Calculated properties

* orthorhombic TiNi₂ intermetallic (#63), +2% strain applied along the [010] axis: r2SCAN+rVV10 volume per atom 12.1 Å^3/atom
* trigonal cobalt tin silicide Co₂Sn₂Si (#164): r2SCAN-L volume per atom 17.8 Å^3/atom
* K2CdGeCl6 (R3): AM05 volume per atom 27.6 Å^3/atom
* GaAl4P2As3 (I-4m2), -1.5% uniaxial strain along [110]: DFT-r2SCAN volume per atom 21.8 Å^3/atom
* EuOH (R-3m), -4.5% biaxial strain in the (0001) plane: DFT-r2SCAN volume per atom 12.8 Å^3/atom
* orthorhombic ordered Ta₀.₂₅Nb₀.₇₅N (#35): DFT-r2SCAN volume per atom 10.8 Å^3/atom
* tetragonal ordered Mg₀.₈Zn₀.₂O (#139), P = 6 GPa: PET-OMat-S (machine-learned potential) volume per atom 9.4 Å^3/atom
* orthorhombic Sr₂CdBi₂ intermetallic (#36): HSE12s volume per atom 35.9 Å^3/atom
* monoclinic Zr₈AgAuIn₂ intermetallic (#12): DFT-PBEsol volume per atom 20.8 Å^3/atom
* tetragonal Ag₂Rh₅ intermetallic (#139), +1% strain applied along the [001] axis: DFT-r2SCAN volume per atom 14.7 Å^3/atom
* tetragonal vanadium boride V₂B (#140): DFT-HSE06 volume per atom 10.2 Å^3/atom
* CdZn3Se2Te2 (R3m): HSEsol volume per atom 26.5 Å^3/atom
* tetragonal CaNa₂Se₄Si (#121): MACE-MPA-0 (machine-learned potential) volume per atom 24.8 Å^3/atom
* orthorhombic AgNa₂ORbS (#31): vdW-DF3-opt2 volume per atom 23.8 Å^3/atom
* orthorhombic S₂TeY₂ (#71): DFT (LDA) volume per atom 28.1 Å^3/atom
* tetragonal indium telluride In₂Te₅ (#87): PET-OMAD-S+D3(BJ) (machine-learned potential) volume per atom 30.7 Å^3/atom [measured: In2Te5 (C2/c): volume = 35.19 Å³/atom (diffraction)]
* hexagonal zinc oxide ZnO (#186), -0.5% equibiaxial strain in (112̄0): Tersoff (force field) volume per atom 11.8 Å^3/atom
* tetragonal calcium silver silicide Ca₃Ag₂Si (#123): AM05 volume per atom 23.3 Å^3/atom
* tetragonal Sc₃Ni₂Ga intermetallic (#123): HISS volume per atom 16.7 Å^3/atom
* Y2Ag2TeSSe2 (Cm): DFT-r2SCAN volume per atom 25.2 Å^3/atom
* hexagonal magnesium palladium oxide MgPdO₃ (#182): DFT-PBEsol volume per atom 11.1 Å^3/atom
* tetragonal molybdenum tungsten iron silicide MoWFe₆Si₄ (#139): DFT-r2SCAN volume per atom 11.0 Å^3/atom
* tetragonal AgAuBr₃Cl₂Cs₃ (#107): MACE-MPA-0 (machine-learned potential) volume per atom 40.0 Å^3/atom
* trigonal hafnium tantalum tungsten nitride Hf₂TaW₂N₅ (#156): DFT-PBEsol volume per atom 10.8 Å^3/atom